DFT results

At the r²SCAN+SOC level, As₄SnTl₂Zn (space group I4̄2m) shows an atomic volume of 28 A^3/atom. According to r²SCAN+SOC, Fr2LuAgI3Br3 (space group Fmm2) has an atomic volume of 40 A^3/atom. According to HSE03, GePb₅Sn₂ (space group Pm) has an atomic volume of 38 A^3/atom. At the PET-OMAD-S (machine-learned potential) level, Cd₂KNa₂RbTe₄ (space group C222) shows an atomic volume of 33 A^3/atom. According to HISS+SOC, L10 VIr (space group P4/mmm) has an atomic volume of 13 A^3/atom. When VIr (P4/mmm) is measured, the volume is 14.00 Å³/atom (diffraction). According to DFT (PBEsol), Mn₂MoPt (space group P4/mmm) has an atomic volume of 13 A^3/atom. According to hybrid DFT (HSE06), BaCa₃Te₄ (space group P4/mmm) has an atomic volume of 36 A^3/atom. At the PBEsol+D3(BJ) level, Cu3N (space group Pm-3m) shows an atomic volume of 13 A^3/atom. As measured, it has a volume of 13.87 Å³/atom (diffraction). According to optPBE-vdW, GaMgPd₄Zn₂ (space group P4/mmm) has an atomic volume of 15 A^3/atom. At the DFT (PBEsol) level, CaHfO₆PbZr (space group Cm) shows an atomic volume of 13 A^3/atom. According to DFT (PBEsol), B₂NP (space group Pmc2₁) (-2.4% biaxial strain in the (100) plane) has an atomic volume of 8 A^3/atom. At the DFT (r2SCAN) level, GePd₅RuSi₂ (space group Amm2) shows an atomic volume of 15 A^3/atom.